Calculated properties

When tetragonal cesium carbide CsC2 (I4/mmm) is calculated with r²SCAN+SOC, the cell volume per atom is 30 A^3/atom.
We ran LDA on tetragonal Ba2SrAu intermetallic (P4/mmm) and found that its cell volume per atom is 38 A^3/atom.
We ran r²SCAN+rVV10+SOC on orthorhombic magnesium lead tin telluride MgPb2Sn2Te5 (Imm2) and found that its cell volume per atom is 32 A^3/atom.
When ZnCdSe2 (P4/mmm) is calculated with HSE06, the cell volume per atom is 21 A^3/atom.
We ran r²SCAN on stannite-type SnHgCu2S4 (biaxially strained by -0.75% in the (001) plane) and found that its cell volume per atom is 21 A^3/atom.
When cubic ZrAl3 intermetallic (Pm-3m) (under 12 GPa pressure) is calculated with MACE-MPA-0 (machine-learned potential), the cell volume per atom is 16 A^3/atom. Experiment gives ZrAl3 (I4/mmm) at ambient pressure a volume of 17.28 Å³/atom (diffraction).
We ran WC on tetragonal tin silicide SnSi5 (I-4m2) ([001] axis strained uniaxially by +3%) and found that its cell volume per atom is 23 A^3/atom.
We ran HSE06 on cubic Pt7Ni intermetallic (Fm-3m) and found that its cell volume per atom is 15 A^3/atom.